pyrite-type silicon diarsenide (Pa-3, cubic) by r2SCAN+rVV10 => volume 18.3 Å^3/atom; vs measured: volume 18.21 Å³/atom (diffraction)
NiO (P42/mmc) by DFT-PBE => compression modulus 187 GPa; vs measured: NiO (rhombohedrally distorted rock salt, Fm-3m): bulk modulus 170.4 GPa (single crystal, single-crystal x-ray diffraction under pressure)
tetragonal TiLiF4 (I-4m2, tetragonal) by DFT (r2SCAN) => calculated density 2.94 g cm⁻³, ΔE vs. competing phases 33 meV atom⁻¹, cohesive energy 5.10 eV per atom
Li4BaCaTe4 (P2/m) by HSEsol => calculated VBM–CBM gap 2.78 eV
Nb2FeCoB2 (Pmc21) by DFT (r2SCAN) => compression modulus 258 GPa
orthorhombic ReGaCl8 (Cmcm, orthorhombic) by r2SCAN+rVV10 (remark: the magnetic order is undecided) => maximum local magnetic moment 1.08 μ_B, magnetisation μ0M 0.09 T, magnetic energy difference ΔE = E_other − EFM (lowest-energy other order) 0.0 meV per magnetic atom
cubic Co4TiZr3 (Im-3m, cubic) by DFT (r2SCAN) => formation energy from the elements -0.31 eV per atom
orthorhombic Ga5Ce3 (Cmcm, orthorhombic) by DFT-PBE => maximum local magnetic moment 0.45 μ_B, magnetisation μ0M 0.00 T, spin polarization ratio at the Fermi energy (absolute value) 0.0 %, magnetic energy difference ΔE = E_other − EFM (lowest-energy other order) -1 meV per magnetic atom
monoclinic Hf5Cs2O11 (C2/m, monoclinic) by r2SCANh => net spin moment 0.00 μB per atom
low cristobalite (silicon dioxide) by r2SCAN0 => formation energy from the elements -3.10 eV per atom; vs measured: formation enthalpy -216.9 kcal/mol (α-cristobalite, 298 K)
orthorhombic CaLiP (Pnma, orthorhombic) by DFT (r2SCAN) => calculated density 2.27 g cm⁻³, ΔE vs. competing phases -80 meV atom⁻¹, cohesive energy 3.55 eV per atom
K2V2O5 (Cc) by r2SCAN+U => formation energy from the elements -2.34 eV per atom
hexagonal AlPtTi (P6_3/mmc, hexagonal) by DFT (r2SCAN) => modulus of elasticity in shear 57.7 GPa, Young's modulus of elasticity 155 GPa
Rb2LiIrI6 (P-3m1) by r2SCAN+rVV10 => formation energy from the elements -1.00 eV per atom
hexagonal CoMnAs (P-62m, hexagonal) by DFT (r2SCAN) => net spin moment 1.44 μB per atom
hexagonal CdCsAs (P-6m2, hexagonal) by hybrid DFT (HSE06) => calculated VBM–CBM gap 0.50 eV